Computed values

[r²SCAN] FeSn2 (iron distannide) [Fddd]: volume per atom = 19.7 A^3/atom; vs measured: FeSn2 (I4/mcm): volume 18.92 Å³/atom (295 K, diffraction)
[G0W0 with spin-orbit coupling] Pb3ZrTi2O9 (lead zirconium titanium oxide) [Pmm2]: calculated bandgap = 3.74 eV
[r2SCAN+U] Li5Fe3Ti2O10 (lithium iron titanium oxide) [P-1]: elastic modulus = 170 GPa
[r2SCAN+rVV10] Zr6CO2 [P-31m]: volume per atom = 16.1 A^3/atom
[r²SCAN] Cs16MgHg7I8Br24 [Cm], (11-1) surface: surface energy = 0.10 J m-2
[r²SCAN] NaNi2Se2 (sodium nickel selenide) [P-3m1]: volume per atom = 18.2 A^3/atom
[r²SCAN] intermetallic Ir3Zn [P63/mmc], (11-20)-oriented surface: work function = 4.98 eV
[RPBE] CrMnSb2 (chromium manganese antimonide) [P-3m1], (01-11)-oriented surface: E_ads(H) from RPBE = 0.27 eV, E_ads(Cl) from RPBE = -0.83 eV, RPBE adsorption energy difference E_ads(H) − E_ads(Cl) = 1.11 eV
[r²SCAN] Zr4N5 (zirconium nitride) [I4/m], Vac_N^{0} defect, in the nitrogen-rich limit: formation energy = 2.89 eV
[r²SCAN] Sc3AuN (scandium gold nitride) [Imma], (130)-oriented surface: surface energy = 1.72 J m-2
[r2SCAN with independent particles and HSE06's gap] ilmenite-type manganese metagermanate [R-3], gap: HSE06, wavelength: 589, thickness: 500: spread in the absorption edge across light polarizations = 0.36 eV, abs. coeff. (589 nm) = 0.00 per μm, maximum theoretical power conversion efficiency (PCE) of a solar absorber layer 500 nm thick = 0.2 %, IPA optical dielectric constant = 3.77, νd = 38.6
[r2SCAN+DMFT at 600 K, paramagnetic] Mo2O8P [P212121], double counting: following, kelvin: 600: DMFT bandgap Eg in the PM phase = 0.0 eV, DMFT mass enhancement 1/Z = 1.20
[r²SCAN] Ca3CoScO6 (calcium cobalt scandium oxide) [R-3c], (12-32)-oriented surface, spin-unpolarized: surface energy = 1.47 J m-2
[GGA-PBEsol] Ba2V5O9 [P4/mmm]: shear elastic modulus = 133 GPa, elastic modulus = 328 GPa
[RPBE] Y2InSe (yttrium indium selenide) [P63/mmc], (10-10)-oriented surface: E_ads(N) from RPBE = -1.02 eV
[r2SCAN+rVV10] Br2O2Pb3 [Pnma]: hole polaron level depth (ε_pol − E_VBM) = 1.13 eV, stabilisation energy of the self-trapped hole relative to the delocalised hole = 0.446 eV
[r²SCAN] Hf3Pd3Al2 [Cmcm], (131) surface: surface energy = 1.66 J m-2
[rev-vdW-DF2] AgCuSe4 (silver copper selenide) [P212121]: volume per atom = 22.6 A^3/atom
[r²SCAN] Fe2Co4GaSi (iron cobalt gallium silicide) [R-3m]: net magnetization = 1.38 μ_B/atom
[r²SCAN] intermetallic NdMg12 [I4/mmm], (301)-oriented surface: surface energy = 0.87 J m-2
[r2SCAN+U] AgFeV2O7 [P-1]: theoretical density = 4.42 g/cm3, formation energy ΔEcp relative to the most competing phases = -3 meV atom⁻¹
[r2SCAN+rVV10] BiScS3 (bismuth scandium sulfide) [R3c], (01-12)-oriented surface: surface energy = 0.53 J m-2
[r²SCAN] ordered BaZr0.125Ti0.875O3 [I4mm], (114)-oriented surface: surface energy = 1.24 J m-2
[HSE06+D3] CuHgSe2 (copper mercury selenide) [I-42d]: formation enthalpy = -0.11 eV atom⁻¹
[HSE06+D3] BaSn2Br6 (barium tin bromide) [P21/c]: calculated minimum vertical gap between the valence and conduction bands = 3.86 eV, calculated energy gap including spin-orbit interaction = 3.70 eV, theoretical density = 5.07 g/cm3, formation energy ΔEcp relative to the most competing phases = 3 meV atom⁻¹
[r2SCAN+rVV10] Sc5HfC4 (scandium hafnium carbide) [C2/m]: K0 = 122 GPa
[r2SCAN+U] Y16WMo15O48 [P-1]: shear elastic modulus = 71 GPa, elastic modulus = 188 GPa
[r²SCAN] WC-type MoN [P-6m2], neutral N vacancy: ΔM_tot per vacancy = 0.00 μ_B
[r²SCAN] Fe8AuSe15 (iron gold selenide) [P1], (010)-oriented surface: surface energy = 0.42 J m-2
[r²SCAN] Mo4N3 (molybdenum nitride) [Imm2], He_i defect: binding energy for single-He insertion = -4.92 eV, lattice volume expansion due to a single helium interstitial = 6.1 Å^3, change in total magnetization of the cell upon insertion of one He atom = 0.00 μ_B
[r2SCAN0] Ba9Ca17PdO27 (barium calcium palladium oxide) [P3m1]: volume per atom = 15.7 A^3/atom
[r²SCAN] intermetallic SrLa3Ru [Cmmm]: theoretical density = 5.29 g/cm3, formation energy ΔEcp relative to the most competing phases = 55 meV atom⁻¹, atomization energy per atom = 4.14 eV atom⁻¹, N(EF) = 1.02 per eV per atom